wurtzite InAs (P63mc), Si substituting for As, 12.5% Si by HSE06 → calculated widest gap near the Fermi level 0.294 eV, calculated gap between filled and empty levels 0.000 eV [observed: InAs (wurtzite, P63mc): band gap = 0.48 eV (nanostructure, 10 K, polarized photocurrent spectroscopy)]
Al4Cu (No. 139), neutral aluminum antisite on the copper site, cell size N_atoms = 25 by LDA+U (remark: doubtful: the k-mesh, or the interpolation on it, may be too coarse) → density of states within about 0.4 eV of the Fermi level 0.331 states/eV per atom
Mo3TaSe6Te2 (No. 1), neutral vacancy on the selenium sublattice (site 5 of 6), cell size N_atoms = 24 by r²SCAN → density of states within about 0.4 eV of the Fermi level 0.145 states/eV per atom
MgSr8Ba2(110) slab (No. 12), 6.1 Å slab by HSE06 (remark: doubtful: it includes the strain energy of another functional's geometry) → surface energy 0.4 J/m²